DFT results

Task: estimate the r2SCAN result for WMn4Ni8Hg8 in #83.
Answer: mean surface energy of the equilibrium shape 0.64 J/m², share of the equilibrium shape on its main form of face 75 %, flatness of the equilibrium shape 1, elongation of the equilibrium shape 1.9 and formation energy of a 5 nm particle 0.237 eV per atom

Q: What does HSE06 give for LiAgCdSiO4 in #82?
A: The computed band gap is 2.35 eV.

Task: estimate the r2SCAN result for the (001) surface of Co5Pt4 in C2/m (slab: large).
Answer: adsorption energy of O by r2SCAN 1.37 eV

Q: What does HSE06 give for Mn3(PO4)2 in #14?
A: The volume is 12.4 Å³/atom.
Measurements on Mn3(PO4)2 (P21/c) find a volume of 12.00 Å³/atom (diffraction).

Q: What does r2SCAN give for the (010) facet of CaCdSi2P4 in #7?
A: The surface energy is 0.64 J/m2.

Q: What does PBEsol give for V11Se16 in #2?
A: The shear modulus is 56 GPa and the Young's modulus is 136 GPa.

Task: estimate the r2SCAN result for interstitial C in SrNi4Sb2 in I4/mcm.
Answer: binding energy of one added C atom -1.78 eV, volume that one added C atom takes up 19.3 Å³ and change of the cell's net moment with one C atom added 0.00 μB

Task: estimate the r2SCAN result for K4Nb4B7AsO24 in #1.
Answer: density 3.22 g/cm³, energy above competing phases 11 meV/atom and cohesive energy 6.20 eV/atom

Q: What does r2SCAN give for Ba2CuWO6 in #139?
A: The net magnetic moment is 0.00 μB/atom.

Task: estimate the r2SCAN+rVV10 result for CsTi9Sb6Te6 in P-31m.
Answer: volume 28.9 Å³/atom

Task: estimate the r2SCAN result for La47HfAl16 in #139.
Answer: formation energy -0.21 eV/atom

Q: What does r2SCAN+D3 give for Ti5SbSe3 in #8?
A: The bulk modulus is 69 GPa.

Q: What does r2SCAN+rVV10 give for SnOF2 in #62?
A: The bulk modulus is 35 GPa.

Q: What does r2SCAN give for KZn4P3 in R-3m?
A: The shear modulus is 36 GPa and the Young's modulus is 89 GPa.

Q: What does r2SCAN+D4 give for HfTe in #129?
A: The shear modulus is 34 GPa and the Young's modulus is 82 GPa.

Task: estimate the r2SCAN result for Th2HSe in #129.
Answer: density 9.59 g/cm³, energy above competing phases 97 meV/atom, cohesive energy 5.16 eV/atom and states at Fermi level 0.67 per eV per atom